First-principles data

r²SCAN+D3(BJ) run on WSeTe (No. 164) finished: volume = 22.9 Å³ per atom
HSE06+D3 run on C12H12Te4 (No. 12), under an applied pressure of 4.5 GPa finished: volume = 11.1 Å³ per atom
rev-vdW-DF2 run on Mo3S5Se (No. 146) finished: volume = 18.6 Å³ per atom
PET-OMat-S (machine-learned potential) run on Ga2Gd (No. 191) finished: volume = 21.6 Å³ per atom; vs measured: volume 21.30 Å³/atom (diffraction)
vdW-DF-C09 run on SrBaTe2 (No. 123) finished: volume = 39.2 Å³ per atom
DFT-PBEsol run on Ti3Sn (Cmcm), -1.5% biaxial strain in the (001) plane finished: volume = 17.0 Å³ per atom
LAK run on Ga4As3N (No. 221) finished: volume = 17.6 Å³ per atom
MACE-MPA-0 (machine-learned potential) run on HfZrTi2Nb4Ge4 (Amm2), +2% uniaxial strain along [100] finished: volume = 18.2 Å³ per atom
DFT-PBEsol run on AgZrHf (No. 107) finished: volume = 20.2 Å³ per atom
PET-OMat-S (machine-learned potential) run on ZnTiSc2N (No. 123), uniaxial strain ε = -4.5% along [001] finished: volume = 15.7 Å³ per atom
TM run on AgInSeTe (R3m), +2.4% biaxial strain in the (0001) plane finished: volume = 31.2 Å³ per atom
PET-OMat-S+D3(BJ) (machine-learned potential) run on gallium(III) sulfide (Ga2S3) (No. 109), uniaxial strain ε = -2% along [001] finished: volume = 23.6 Å³ per atom; vs measured: unstrained Ga2S3 (Cc): volume 21.34 Å³/atom (294 K, diffraction)
DFT (r2SCAN) run on CdMgTe2 (No. 164) finished: volume = 27.4 Å³ per atom
MACE-MPA-0+D3(BJ) (machine-learned potential) run on CoCu2I4 (No. 42) finished: volume = 28.7 Å³ per atom
DFT (r2SCAN) run on Cu5Ni3 (Cmmm) finished: volume = 11.0 Å³ per atom
DFT-PBEsol run on Ni2Ti4Si3Ge (No. 38) finished: volume = 13.8 Å³ per atom
MS-B86bl run on Ta6SiC2 (No. 174) finished: volume = 14.1 Å³ per atom
BEEF-vdW run on Sn3TaSSe7 (No. 156) finished: volume = 27.7 Å³ per atom
DFT-PBEsol run on Ga3Co4Cr (No. 123) finished: volume = 11.4 Å³ per atom
PET-MAD-S 1.6 (machine-learned potential) run on In6BAsP2Sb4 (Cm) finished: volume = 28.3 Å³ per atom
TM run on Zn3Cu2AuHf3 (No. 189) finished: volume = 16.1 Å³ per atom
SevenNet-l3i5 (machine-learned potential) run on YbCsF3 (No. 221) finished: volume = 18.4 Å³ per atom
rev-vdW-DF2 run on NbMoWSSe5 (Cm), +2.4% biaxial strain in the (001) plane finished: volume = 21.1 Å³ per atom
DFT (r2SCAN) run on Ga5NPAs3 (No. 1), ordered, space group Cm, 42% unlike pairs finished: volume = 19.5 Å³ per atom
DFT (r2SCAN) run on NbLuSe4 (No. 15), under biaxial strain of +1% in the (001) plane finished: volume = 24.5 Å³ per atom
r²SCAN+D3(BJ)-ATM run on C6Cl2N2S4 (No. 14), under an applied pressure of 6 GPa finished: volume = 13.6 Å³ per atom; vs measured: C6Cl2N2S4 (P21/c) at ambient pressure: volume 16.90 Å³/atom (293 K, diffraction)
DFT (r2SCAN) run on Sn3Cu7 (No. 12), uniaxial strain ε = -1.5% along [001] finished: volume = 14.8 Å³ per atom
hybrid DFT (HSE06) run on Al6Ni5 (No. 71) finished: volume = 12.5 Å³ per atom
DFT (LDA) run on ZrTiNi2Au2Al2 (P3m1) finished: volume = 15.2 Å³ per atom
hybrid DFT (HSE06) run on calcium titanate (CaTiO3) (No. 127) finished: volume = 11.2 Å³ per atom; vs measured: CaTiO3 (Pnma): volume 11.18 Å³/atom (diffraction)
DFT (LDA) run on AgIn3As2Te2 (P-4m2) finished: volume = 29.7 Å³ per atom
PET-OMat-S (machine-learned potential) run on FeVTa6 (No. 65) finished: volume = 16.7 Å³ per atom